Computed values

Q: What does r2SCAN+SOC give for a lead-for-tantalum substitution (Pb_Ta) in monoclinic TaZrHfSi₆ in P2, monoclinic (1 in 4)?
A: The density of states within about 0.4 eV of the Fermi energy is 0.295 states/eV per atom.

Q: What does TASK give for a bromine-for-selenium substitution (Br_Se) (next to 3 Bi) in a sheet of Ge₂Bi₂Se₅ (5% Br) (remark: doubtful: the cells may differ in a second way, such as a distortion that only some of them made, so their differences needn't come from the stated change)?
A: The work function φ is 3.8 eV.

Q: What does rev-vdW-DF2 give for ZrTi2Te6 in P-31m?
A: The density of states within about 0.4 eV of the Fermi energy is 0.508 states/eV per atom.

Task: estimate the r2SCAN result for Li substituting for Zn (next to 3 Pd) in Ba4PdCuZn2 in P-6m2 (1 in 8).
Answer: a-axis lattice constant 4.537 angstrom, c lattice constant 17.15 angstrom, average distance from the dopant site to its 3 nearest neighbors 2.695 angstrom and volume change per atom 0.457 %

Task: estimate the SCAN result for Be6NiO8 in Fm-3m.
Answer: harmonic mean of the directional hole effective masses 0.992 m0

Task: estimate the HSE06 result for a lead-for-tin substitution (Pb_Sn) in cubic SnAg₇ in Fm3̄m, cubic (1 in 4) (remark: doubtful).
Answer: density of states within about 0.4 eV of the Fermi energy 0.260 states/eV per atom

Experiment gives undoped CaMoO4 (I41/a) a band gap of 3.87 eV (powder, optical band gap).
Task: estimate the HSE06 result for P substituting for O in scheelite-type CaMoO4 in I41/a (1 in 16).
Answer: calculated widest gap in the density of states around EF 1.557 eV, calculated energy separation between the highest filled and lowest empty states 1.557 eV, net spin magnetization integrated over the cell 1 Bohr magnetons and maximum local spin moment 0.399 Bohr magnetons

Task: estimate the PBEsol result for an iron-for-copper substitution (Fe_Cu) in tetragonal Cu₂Zr₂Si₂AsP in P4mm, tetragonal (1 in 8).
Answer: density of states within about 0.4 eV of the Fermi energy 0.278 states/eV per atom, spin polarization near the Fermi level -27.18 %, net spin magnetization integrated over the cell 1.687 Bohr magnetons and maximum local spin moment 1.630 Bohr magnetons